| formula | symmetry | case | theory | remark | result | expt. |
|---|---|---|---|---|---|---|
| lithium iodide | Fm-3m | - | optB88-vdW | - | V/N 26.8 A^3/atom | volume 27.00 Å³/atom (diffraction) |
| BaGd2ZnO5 | Pnma | - | B3LYP | - | calculated band gap 4.98 eV | - |
| trinickel tellurate | R3 | - | optB86b-vdW | - | formation energy -0.93 eV per atom | formation enthalpy -1265 kJ/mol (powder, 298 K, transpiration vapour pressure) |
| pyrite-type PtSb2 | Pa-3 | - | LAK | - | longitudinal elastic wave velocity 4.17 km/s; vT 2.47 km/s; Debye temperature θD 279 K | Debye temperature 325 K (single crystal, 300 K, calorimetric, approximate, heat capacity) |
| rock-salt KCl | Fm-3m | - | AM05 | - | incompressibility 16 GPa | bulk modulus 17.5 GPa (rocksalt, 298 K, isothermal, from compiled compressibilities) |
| black orthorhombic caesium lead triiodide | - | geometry optimized at the r²SCAN+rVV10 level | G₀W₀@HSE06 | - | calculated band gap 3.10 eV | - |
| C14 Fe2Nb | - | - | HSEsol | - | V/N 13.9 A^3/atom | - |
| B2 cobalt monoaluminide | Pm-3m | - | optB88-vdW | - | incompressibility 182 GPa | bulk modulus 162 GPa |
| Zn2MoO7Te | P21 | r²SCAN-relaxed geometry | LC-ωPBE | - | calculated band gap 10.14 eV | - |
| T′-phase neodymium copper oxide | - | - | PBE0 | the highest of several in any direction | longitudinal-optical (LO) phonon frequency at the Brillouin zone center 616 cm⁻¹ | - |
| Na2Mg(CO3)2 | R-3 | - | PBE+D3 | - | calculated band gap 4.53 eV | - |
| CsCl-type CsBr | Pm-3m | - | revTPSS | - | isotropic shear modulus 8.47 GPa; effective isotropic Young modulus Y 20.8 GPa; ν_iso 0.230; elastic stiffness constant C11 27.9 GPa; elastic stiffness constant C12 5.4 GPa; elastic stiffness constant C13 5.4 GPa | shear modulus 8.8 GPa, Young's modulus 22.2 GPa (polycrystal, 300 K, Hill average computed from single-crystal elastic constants), Poisson's ratio 0.259 (CsCl structure, 300 K, Hill average of single-crystal constants, ultrasonic pulse), C11 30.7 GPa (CsCl type, single crystal, 298 K), C12 8.41 GPa (single crystal, 300 K, adiabatic, ultrasonic) |
| zinc-blende ZnS | - | - | B3LYP | of the electrons alone, at long wavelengths | refractive index 2.28; optical anisotropy Δn 0.000 | refractive index 2.4 (zincblende, 300 K); ZnS (wurtzite, P63mc): size of the birefringence 0.004 (single crystal, at 1400 nm) |
| InGdBa2Te5 | Cmc21 | - | RPBE | - | Gd spin magnetic moment ms 6.91 μB | - |
| L12-ordered Pt3Co | - | - | LDA | - | formation energy -0.04 eV per atom | - |
| cubic CaTiO3 | Pm-3m | - | r²SCAN | - | a-axis lattice constant 3.852 Å | a = 3.81 Å (perovskite (E2_1), indexed as cubic perovskite type) |